Computed values

Within r2SCAN+D4, ordered BiOBr0.5Cl0.5 (P4mm, tetragonal) is found to have a cell volume per atom of 19.9 Å3/atom. Within r2SCANh, Ag2HgSe4Si (I-42m, tetragonal) is found to have a cell volume per atom of 25.8 Å3/atom. Within r2SCAN, C3Hf2Nb2 (R-3m, rhombohedral) is found to have a cell volume per atom of 13.2 Å3/atom. Cd2OS (I-42d) was studied in r2SCAN, where its cell volume per atom equals 20.3 Å3/atom. As3SY4 (I4/mmm, tetragonal) was studied in r2SCAN+rVV10, where its cell volume per atom equals 23.6 Å3/atom. CrMg2Nb2O8 (C2/c, monoclinic) was studied in r2SCAN, where its cell volume per atom equals 11.0 Å3/atom. Ir5Sn7 (I4mm, tetragonal) was studied in r2SCAN, where its cell volume per atom equals 19.9 Å3/atom. ZnTa2O6 (P42/mnm) was studied in HSE06, where its cell volume per atom equals 11.5 Å3/atom. Experimentally, ZnTa2O6 (Pbcn) has a volume of 11.32 Å³/atom (diffraction). Within r2SCAN+rVV10, MnNi2Te3 (P63/mmc, hexagonal) is found to have a cell volume per atom of 20.2 Å3/atom. Within r2SCAN+rVV10, YTaGe (P4/nmm) is found to have a cell volume per atom of 20.9 Å3/atom. Sr2Ge3O8 (P-1) was studied in r2SCAN+rVV10, where its cell volume per atom equals 12.8 Å3/atom. Within r2SCAN+rVV10, O7SeTe2 (Pmn21, orthorhombic) is found to have a cell volume per atom of 15.1 Å3/atom. NiAs-type ScTe was studied in vdW-DF3-opt2, where its cell volume per atom equals 25.1 Å3/atom. Within r2SCAN+rVV10, Pb6Te5 (C2/m) is found to have a cell volume per atom of 34.8 Å3/atom. SnIrTe (P21/c) was studied in r2SCAN, where its cell volume per atom equals 22.7 Å3/atom. Within r2SCAN, Mg2OS (Pmmn) is found to have a cell volume per atom of 13.9 Å3/atom.